Calculated properties

Crystal; Space group; Case; Functional; Result; lab value
SiO2: α-quartz with 1 Ge and 3 O added, and 1 Si removed, structure f059d4; -; -; r2SCAN meta-GGA; total energy change from the initial state -2.77 eV; -
Ba3Ag4S5; P-1; -; r2SCAN+rVV10; net magnetic moment μ 0.0 Bohr magnetons per atom; -
B2 VRu; Pm3̄m; -; r2SCAN+rVV10; net magnetic moment μ 0.4 Bohr magnetons per atom; -
Ba2La5Cu12; P6/mmm; (0001) surface; r2SCAN meta-GGA; work function Φ 2.6 eV; -
Si: silicon with 2 Pt and 2 H added, in charge state −2, structure f5dfc7; -; -; PBEsol; total energy change from the initial state -0.23 eV; -
Rb2NaAlF6:Cr³⁺ at 4 GPa; -; -; embedded-cluster CASCI(3,5) on r2SCAN orbitals; "energy of the ²E state 1.966 eV; ⁴T_2g ← ⁴A_2g absorption maximum 1.849 eV; Stokes shift of the ⁴T_2 band 0.316 eV; emission energy 1.533 eV"; -
ThPd2; Cmcm; -; r2SCAN meta-GGA; volume 21 Å3/atom; -
Mg₂Pt; I4/mmm; (105) surface plane; r2SCAN meta-GGA; work function Φ 3.6 eV; -
BaTh₂RhIr₂; Cmcm; -; DFT (PBE); "calculated density 11.73 g/cc; cohesive energy of the solid 6.54 eV/atom; electronic density of states at the Fermi level N(EF) 0.47 per eV per atom"; -
MgICl; P3̄m1; -; r2SCAN+rVV10; net magnetic moment μ 0.0 Bohr magnetons per atom; -
Zr₂ReCu; Fm3̄m; (331) surface plane; r2SCAN+rVV10; work function Φ 3.9 eV; -
Rb2PtI4; P4/mmm; -; HSE06 hybrid DFT; calculated direct band gap 2.37 eV; -
CdI₂; P2₁/c; (100) surface plane; r2SCAN+rVV10; ionization potential (IP) 6.6 eV; -
Ba₂Se₂S; Cc; -; r2SCAN+rVV10; volume 31 Å3/atom; -
LiCuO2; C2/m; -; HSE06 hybrid DFT; calculated direct band gap 2.81 eV; -
BaPd₂Sb₂; I4/mmm; (103) surface plane; r2SCAN+rVV10; work function Φ 3.7 eV; -
TmH₂; Fm3̄m; -; r2SCAN meta-GGA; volume 11 Å3/atom; volume = 10.99 Å³/atom (diffraction)
B19 MoIr; Pmma; -; DFT (PBE); E_f -0.3 eV/atom; -
Hf₂PbB; P6₃/mmc; -; r2SCAN meta-GGA; E_f -0.6 eV/atom; -
ZrRhZn; Cmcm; (130) surface plane; r2SCAN+rVV10; surface energy γ 1.9 J m-2; -
Ca2OsH6; Fm-3m; interstitial H; r2SCAN, against HSE06's band edges; "depth of the hydrogen interstitial donor level below the conduction band edge 0.92 eV; acceptor CTL w.r.t. VBM 3.07 eV; ionisation energy of the defect's deepest level with respect to the closer band edge 0.92 eV"; -
NaN₃; P4/mbm; -; HSE06+D3; calculated energy band gap 4.8 eV; -
LaIrGe3; I4mm; interstitial H; r2SCAN meta-GGA; "binding energy for single-H insertion -0.57 eV; lattice volume expansion due to a single hydrogen interstitial 3.6 Å^3; change in total magnetic moment of the cell on adding one H atom 0.00 μB"; -
UCoGa₅; P4/mmm; H interstitial defect; r2SCAN meta-GGA; "binding energy for single-H insertion -0.37 eV; lattice volume expansion due to a single hydrogen interstitial 2.7 Å^3; change in total magnetic moment of the cell on adding one H atom 0.00 μB"; -